CoFeNiPt (Pmmm), +1.2% isotropic strain within the (010) plane by PBEsol -> volume 12 Å³ per atom
GeSc2Se2Te2 (I-4m2) by PET-MAD-S 1.6 (machine-learned potential) -> volume 27 Å³ per atom
CoFe2Pd5 (P4/mmm), -0.75% isotropic strain within the (100) plane by PET-OMat-S (machine-learned potential) -> volume 14 Å³ per atom
BeP2Sc2Te (P-6m2) by r2SCAN -> volume 24 Å³ per atom
rhombohedral IKO3 by PBEsol -> volume 17 Å³ per atom [observed: IKO3 (P1): volume = 17.76 Å³/atom (diffraction)]
In3Al2P5 (R3m), +2.4% biaxial strain in the (0001) plane by GFN1-xTB (tight binding) -> volume 25 Å³ per atom
Ge2Si (Pm) by PW91 -> volume 23 Å³ per atom
Ge2Ni3PtSi2 (Pm) by PBE -> volume 14 Å³ per atom
CuSn3O4 (P4mm), +1.6% biaxial strain in the (001) plane by PBE+D3(BJ) -> volume 17 Å³ per atom
CuLaOSe (P4/nmm), -1.5% isotropic strain within the (110) plane by r²SCAN+D3(BJ) -> volume 17 Å³ per atom [observed: unstrained CuLaOSe (P4/nmm): volume = 18.19 Å³/atom (diffraction)]
LaO6Pb2Ta (C2/m) by SevenNet-l3i5+D3(BJ) (machine-learned potential) -> volume 15 Å³ per atom
Ba2Bi2O5 (P21/c), -2.4% isotropic strain within the (001) plane by CHGNet 0.3.0 (machine-learned potential) -> volume 20 Å³ per atom
CaEuSi6Sr8 (I4/m) by PBE+U -> volume 32 Å³ per atom
ordered Si0.5Ge0.25Sn0.25 (P3m1), [11-20] axis strained uniaxially by +2.25% by r2SCAN -> volume 25 Å³ per atom
cubic double perovskite CrO6ReSr2 by PBEsol (remark: doubtful) -> volume 12 Å³ per atom
Al2NiRu (P4/mmm) by r2SCAN -> volume 13 Å³ per atom
Li4MgGeO4 (C2/m) by PBEsol -> volume 9 Å³ per atom
In4Ga4P5As3 (Cm), Cm order with 50% unlike pairs by LDA -> volume 23 Å³ per atom
La2Ni7 (R-3m), +1% biaxial strain in the (0001) plane by PBEsol -> volume 14 Å³ per atom [observed: unstrained La2Ni7 (P63/mmc): volume = 15.12 Å³/atom (diffraction)]
CGe3Si (R3m), [0001] axis strained uniaxially by -1% by GFN1-xTB (tight binding) -> volume 19 Å³ per atom
CuPt-ordered GaP0.5As0.5 by PBEsol -> volume 21 Å³ per atom
BiIn2Sb (P21/m), +0.8% isotropic strain within the (001) plane by PBE -> volume 31 Å³ per atom
OP2V4 (P-6m2), at 10 GPa by PET-OMat-S (machine-learned potential) -> volume 13 Å³ per atom
ordered In0.5Ga0.25Al0.25As (Cm) by MACE-MPA-0 (machine-learned potential) -> volume 26 Å³ per atom
ordered Ba0.5Sr0.5TiO3 (P4mm) by r2SCAN -> volume 13 Å³ per atom
CoMn2O6Sn (R3) by MACE-MPA-0 (machine-learned potential) -> volume 11 Å³ per atom
ordered Ga0.5Al0.5N (P3m1), -0.8% isotropic strain within the (0001) plane by PET-OMAD-S (machine-learned potential) -> volume 11 Å³ per atom
AlLaO6Sc2 (Pmn21) by MACE-MPA-0 (machine-learned potential) -> volume 12 Å³ per atom
BiVO4 (P-4m2) by PBE -> volume 12 Å³ per atom [observed: BiVO4 (Pbcn): volume = 13.46 Å³/atom (diffraction)]
PdPtTe2 (P-3m1), [1-100] axis strained uniaxially by +1.2% by PET-OMAD-S (machine-learned potential) -> volume 21 Å³ per atom
Sc (Fm-3m) by PET-OMat-S (machine-learned potential) -> volume 25 Å³ per atom [observed: volume = 23.41 Å³/atom (diffraction)]
Ba4O15PbSn5 (P4/mmm), +2% isotropic strain within the (001) plane by PET-OMAD-S (machine-learned potential) -> volume 14 Å³ per atom